{"compound": "tetragonal CaIrAl4Si2 (calcium iridium aluminum silicide)", "space_group": "P4/mmm, #123", "method": "r2SCAN", "bulk modulus [GPa]": 102}
{"compound": "rhombohedral Fe8Ga intermetallic", "space_group": "R-3, #148", "system": "(01-12) face", "method": "r2SCAN", "work function [eV]": 4.1}
{"compound": "GdHg2", "space_group": "P6/mmm", "method": "r2SCAN", "remark": "the magnetic order is undecided", "largest atomic moment [μB]": 7.33, "magnetisation [T]": 0.00, "size of the spin polarisation at Fermi level [%]": 0.00, "lead of parallel spins over the best other order [meV per magnetic atom]": -3}
{"compound": "CdZnSn2Sb4", "space_group": "I-4", "system": "interstitial H", "method": "r2SCAN+rVV10, against HSE06's band edges", "formation energy of interstitial H⁺ at the valence-band top [eV]": 1.44}
{"compound": "monoclinic HgCd2Te3 (mercury cadmium telluride)", "space_group": "Cc, #9", "method": "r2SCAN+rVV10", "theoretical least direct gap [eV]": 0.59}
{"compound": "tetragonal Cu2ZnO4 (copper zinc oxide)", "space_group": "I41/amd, #141", "method": "r2SCAN", "energy of formation [eV per atom]": -0.9}
{"compound": "VAu5", "space_group": "Cmmm", "method": "r2SCAN", "largest atomic moment [μB]": 2.54, "magnetisation [T]": 0.00, "size of the spin polarisation at Fermi level [%]": 0.00, "lead of parallel spins over the best other order [meV per magnetic atom]": -42}
{"compound": "orthorhombic PtSi", "space_group": "Pnma", "system": "(011) surface", "method": "r2SCAN", "remark": "on (011), nearest to Si", "barrier to splitting gaseous H2 in r2SCAN [eV]": 0.302, "transition-state energy for splitting H2 in r2SCAN [eV]": 0.30}
{"compound": "tetragonal SrCrF4 (strontium chromium fluoride)", "space_group": "I4/mcm, #140", "method": "r2SCAN", "volume [Å³ per atom]": 15, "observed": "volume 14.64 Å³/atom (diffraction)"}
{"compound": "rhombohedral magnesium nitride chloride", "space_group": "R-3m, #166", "method": "HSE06", "theoretical band gap [eV]": 3.7}
{"compound": "hexagonal Sc10In3Te3 (scandium indium telluride)", "space_group": "P-62m, #189", "method": "r2SCAN+rVV10", "largest atomic moment [μB]": 0.23, "magnetisation [T]": 0.00, "size of the spin polarisation at Fermi level [%]": 0.00, "lead of parallel spins over the best other order [meV per magnetic atom]": -5}
{"compound": "rhombohedral scandium aluminate", "space_group": "R-3, #148", "method": "r2SCAN", "net moment [μB per atom]": 0.0}